FeAg3C6N6 (space group P-31m, #162); mBEEF (remark: doubtful: it includes the strain energy of another functional's geometry); energy of formation: 0.3 eV per atom
ZnInPTe (space group R3m); LDA; energy of formation: -0.2 eV per atom
anatase-type SnO2; LDA; energy of formation: -2.0 eV per atom [observed: SnO2 (cassiterite, P42/mnm): formation enthalpy -581 kJ/mol (298 K)]
MnNi3Al2 (space group P4/mmm, #123); SevenNet-l3i5 (machine-learned potential); energy of formation: -0.5 eV per atom
Zn3N2 (space group Fmmm, #69); LDA (remark: doubtful: it includes the strain energy of another functional's geometry); energy of formation: 0.1 eV per atom [observed: Zn3N2 (cubic D5_3 type, Ia-3): formation enthalpy -22.2 kJ/mol (298 K)]
RuRhP (space group F-43m, #216); PBEsol; energy of formation: -0.5 eV per atom
AuCd2InSe4 (space group Cm, #8); PBEsol; energy of formation: -0.4 eV per atom
Pt5Si3 (space group Pbam); BEEF-vdW; energy of formation: -0.5 eV per atom
SrAl2O4 (space group Ama2, #40); PBEsol; energy of formation: -3.0 eV per atom [observed: SrAl2O4 (P21): formation enthalpy -2325 kJ/mol (298 K, Barin's thermochemical tables)]
TiBi (space group P6_3/mmc, #194), initial space group P63/mmc; optB88-vdW (remark: doubtful: it includes the strain energy of another functional's geometry); energy of formation: -0.1 eV per atom
Rb2LiBiF6 (space group Fm-3m, #225); rVV10; energy of formation: -2.8 eV per atom
Hf3SnS5Te3 (space group P3m1, #156); r²SCAN+rVV10; energy of formation: -1.2 eV per atom
SrCu2CdSb2 (space group P-3m1, #164); HSE06; energy of formation: -0.4 eV per atom
In3CdBi (space group P2_1/m, #11); AM05 (remark: doubtful: it includes the strain energy of another functional's geometry); energy of formation: 0.0 eV per atom
CdPb3SSe3 (space group Imm2), Imm2 order with 50% unlike pairs; SevenNet-l3i5 (machine-learned potential); energy of formation: -0.5 eV per atom
CoPdSi2 (space group P4mm, #99); LDA; energy of formation: -0.5 eV per atom